Compound & Space group & System & observed & Method & Remark & Result \\
\hline
Y2RhPt5 & Pbam & neutral H interstitial, 32-atom cell, from the pure elements & - & LDA & doubtful: it includes the strain energy of another functional's geometry & energy of formation -0.78 eV \\
PdSr$_{3}$Ba(100) slab & #107 & 6.0 Å thick & - & PBEsol & - & density of electronic states g(E) within roughly 0.2 eV on either side of the Fermi level 0.719 states/eV per atom \\
rutile TiO2 & P42/mnm & Rh substituting for Ti, 1 in 16 & undoped TiO2 (rutile, P42/mnm): band gap = 3.03 eV & r2SCAN+D3(BJ) & - & theoretical largest eigenvalue gap in the neighborhood of the Fermi level 1.100 eV; theoretical gap between the highest occupied and lowest unoccupied levels 0.197 eV \\
ordered Ta$_{0.5}$Nb$_{0.5}$Mo & #47 & neutral Ta antisite on the Mo site (next to 4 Mo and 4 Nb), supercell size: 32 atoms & - & r²SCAN & - & avg. 1NN radial relaxation around the defect (+ outward, − inward) 0.033 Å; largest atomic shift in the host crystal 0.048 Å \\
Au$_{2}$PtMg$_{3}$ & #123 & - & - & r²SCAN & - & cell volume per atom 16.8 Å³ per atom \\
Cd$_{2}$GeAs$_{4}$ & #62 & Mo-for-Cd substitution, substitution level 1/8 & - & r²SCAN & - & unit cell dimension a 6.986 Å; lattice constant b 7.479 Å; c-axis lattice parameter 12.80 Å; ⟨d⟩ from the doped site to its 4 NNs 2.583 Å; volumetric strain based on volume per atom -3.911 % \\
MgCN2 & R-3m & Ge substituting for N, 1 in 32 & - & PBEsol & - & net spin magnetization integrated over the cell 1 Bohr magnetons; maximum atom-resolved spin moment 0.086 Bohr magnetons \\
ordered SrAuP$_{0.5}$As$_{0.5}$(11$\bar{2}$0) slab & #187 & 11.0 Å thick & - & r²SCAN & - & ionization energy 3.81 eV \\
ordered ScSe$_{0.5}$S$_{0.5}$(11$\bar{2}$0) slab & #194 & 7.3 Å thick & - & HSE06 & - & WF 3.03 eV \\
PbFCl-type CeOCl & P4/nmm & (100) surface, 4.0 Å film & - & MS0 & - & ionization energy 3.93 eV \\
In3Ga2Te5 & I4/mmm & (110) surface, 9.1 Å film & - & HSE12 & doubtful: it includes the strain energy of another functional's geometry & surface energy per unit area 0.22 J/m^2 \\
Cs$_{2}$IBr$_{3}$F$_{2}$ & #107 & - & - & LDA & - & formation enthalpy -1.71 eV per atom \\
Au$_{2}$Yb(110) slab & #139 & 7.8 Å thick & - & SG4 & doubtful: it includes the strain energy of another functional's geometry & surface energy per unit area 0.76 J/m^2 \\
GaPtCa & #187 & neutral Pt antisite on the Ga site, 36-atom supercell, elemental reference states & - & r2SCAN-L & doubtful: it includes the strain energy of another functional's geometry & energy of formation 0.03 eV \\
Sn$_{2}$Ca(11$\bar{2}$0) slab & #166 & 4.4 Å thick & - & SevenNet-0 (machine-learned potential) & - & surface energy per unit area 0.50 J/m^2 \\
CoTiGe & #36 & - & - & PBEsol & - & density of electronic states g(E) within roughly 0.4 eV on either side of the Fermi level 0.855 states/eV per atom \\
AlMo$_{2}$Ti$_{3}$ & #123 & - & - & EAM (force field) & doubtful: it relaxed to a cell whose proportions differ from the given one's by over 8% & G$_{VRH}$ 53.55 GPa; Young's modulus (Voigt–Reuss–Hill average) 141.2 GPa; C$_{11}$ 196.2 GPa; C$_{12}$ 104.4 GPa; C$_{13}$ 110.1 GPa; C$_{33}$ 140.2 GPa \\
ZnAuPd$_{2}$ & #123 & - & - & PBEsol & - & density of electronic states g(E) within roughly 0.4 eV on either side of the Fermi level 0.581 states/eV per atom; G$_{VRH}$ 36.78 GPa; Young's modulus (Voigt–Reuss–Hill average) 103.1 GPa; C$_{11}$ 213.9 GPa; C$_{12}$ 130.4 GPa; C$_{13}$ 174.7 GPa \\
AuSc(110) slab & #221 & 9.5 Å thick & - & r2SCAN+SOC & doubtful: it includes the strain energy of another functional's geometry & surface energy per unit area 1.23 J/m^2 \\
Pd3Te & I-4 & - & - & r²SCAN & - & cell volume per atom 17.4 Å³ per atom \\
Ni$_{2}$PtFe$_{3}$(100) slab & #51 & 7.3 Å thick & - & r²SCAN & doubtful: it includes the strain energy of another functional's geometry & surface energy per unit area 2.41 J/m^2 \\
ordered Ga$_{0.25}$Al$_{0.75}$N & #4 & In-for-Ga substitution, substitution level 1/4 & Ga0.25Al0.75N (alloy, wurtzite, P63mc): band gap = 5.25 eV (film, 300 K, deep-UV photoluminescence) & RS-DDH+SOC & - & theoretical largest eigenvalue gap in the neighborhood of the Fermi level 5.158 eV; theoretical gap between the highest occupied and lowest unoccupied levels 5.158 eV \\
Hf4Zr3C7 & R-3m & neutral C vacancy (site 4 of 4), 42-atom cell & - & r²SCAN & - & density of electronic states g(E) within roughly 0.4 eV on either side of the Fermi level 0.140 states/eV per atom \\
Ti$_{4}$MgO$_{8}$(001) slab & #216 & 4.2 Å thick & - & PBEsol+DMFT & - & largest long-lived d-shell local moment in the paramagnetic state 0.236 Bohr magnetons; largest equal-time local magnetic moment of any d shell 1.267 Bohr magnetons; m*/m$_{band}$ 1.499 \\
PtNiHf$_{4}$Si$_{6}$ & #42 & - & - & optPBE-vdW & - & formation enthalpy -0.58 eV per atom \\
ZrSe2I2 & C2/m & sheet, 1 layer & - & r2SCAN+SOC & doubtful: it includes the strain energy of another functional's geometry & formation enthalpy -1.12 eV per atom \\
Ga$_{2}$CuAgTeSe$_{3}$ & #1 & - & - & SevenNet-0 (machine-learned potential) & - & bulk modulus B 49 GPa \\
InHgCsCl$_{6}$(11$\bar{2}$0) slab & #149 & 13.5 Å thick & - & r²SCAN & - & EA 4.23 eV \\
CoAlGe & P4/nmm & Pb substituting for Ge, 1 in 8 & - & PBEsol+DMFT & - & largest long-lived d-shell local moment in the paramagnetic state 0.296 Bohr magnetons; largest equal-time local magnetic moment of any d shell 1.360 Bohr magnetons \\
AuLa$_{2}$P$_{2}$O(110) slab & #12 & 11.9 Å thick & - & vdW-DF-C09 & - & EA 2.33 eV \\
Co$_{5}$Mo(10$\bar{1}$0) slab & #189 & 11.3 Å thick & - & MACE-MPA-0 (machine-learned potential) & - & surface energy per unit area 2.87 J/m^2 \\
ScSbS3 & P21/m & sheet, 2 layers & - & r2SCAN+D3(BJ) & - & cleavage energy E$_{cl}$ 0.30 J/m^2 \\